First-principles data

At the DFT-r2SCAN level, the (010) surface of BaAgF6 (C2/m) (3.8 Å film) shows an average nearest-neighbor distance of 2.071 Å, a slab thickness between the outermost nuclei of 2.623 Å and a shortest interatomic distance of 1.927 Å.
At the mBEEF level, the (110) face of YLuS3 (Cmcm, orthorhombic) (film thickness 3.6 Å) shows a CBM depth below vacuum of 4.54 eV.
According to r2SCAN+D3(BJ)-ATM, the (010) face of ZrTiTe3 (P21/m, monoclinic) (film thickness 7.6 Å) has a CBM depth below vacuum of 4.57 eV.
At the r2SCAN+rVV10 level, the (001) face of NaFeGe2O6 (C2/c, monoclinic) (film thickness 7.9 Å) (remark: not the ground state) shows a net magnetization of 0.50 μB/atom.
At the DFT-r2SCAN level, Tl3In5Te4 (P3m1, trigonal) shows a N(E) within ~0.4 eV of E_F of 0.165 states/eV per atom and an In2Te–Tl2Te mixing energy (P-3m1 endmembers as reference) of 6.780 meV atom⁻¹.
Experimentally, undoped MgSiN2 (Pna21) has a band gap of 5.6 eV (X-ray emission and absorption). At the DD-RSH-CAM level, Sr substituting for Mg in orthorhombic MgSiN2 (Pna21) (1 in 8) shows a calculated width of the largest electronic gap close to E_F of 5.973 eV and a calculated energy gap between occupied and unoccupied states of 5.973 eV.
According to DFT-PBEsol, a neutral lanthanum-on-thallium antisite (next to 8 La and 2 Tl) in La5Tl3 (C2/c, monoclinic) (supercell of 32 atoms) has an average nearest-neighbor outward relaxation at the defect site of 0.017 Å and a largest host-atom relaxation distance of 0.088 Å.
At the DFT-HSE06 level, lead on the gallium site (next to 2 As and 2 Sb) in ordered GaAs0.25Sb0.75 (P-4m2, tetragonal) (1 out of 16) shows a calculated energy gap between occupied and unoccupied states of 0.000 eV.
At the MACE-MPA-0 (machine-learned potential) level, a neutral palladium-on-iron antisite in TiFePd4 (Cmmm, orthorhombic) (36-atom supercell, elemental reference states) shows a defect formation energy of -0.66 eV.
According to DFT-HSE06, the (101) face of Mn3Co7 (P4/mmm, tetragonal) (film thickness 9.6 Å) (remark: not the ground state; doubtful) has a N(E) within ~0.2 eV of E_F of 0.298 states/eV per atom and a degree of spin polarisation around E_F of -18.75 %.
According to DFT-r2SCAN, a neutral Ba vacancy (14-fold site) in Ba5Bi2O2 (P4/mmm) (36-atom cell) has an average nearest-neighbor outward relaxation at the defect site of 0.218 Å and a largest host-atom relaxation distance of 0.218 Å.
According to DFT-r2SCAN, Ca3Cu3Ga6Sn2Si (C2) has a formation energy of -0.36 eV/atom.
According to DFT-r2SCAN, tin on the indium site (site 2 of 8) in In8N5As3 (P3m1, trigonal) (1 out of 24) has a N(E) within ~0.4 eV of E_F of 0.101 states/eV per atom.
At the DFT-HSE06 level, CoNiAs (Pnma) shows a N(E) within ~0.4 eV of E_F of 0.272 states/eV per atom.
In the lab, BaMgGe (P4/nmm) shows a volume of 28.42 Å³/atom (diffraction). According to DFT (LDA), BaMgGe (P4/nmm, tetragonal) has a volume of 26.8 Å3/atom.
According to MS0, Rb3RhH6 (Fm-3m, cubic) has a formation energy of -0.42 eV/atom.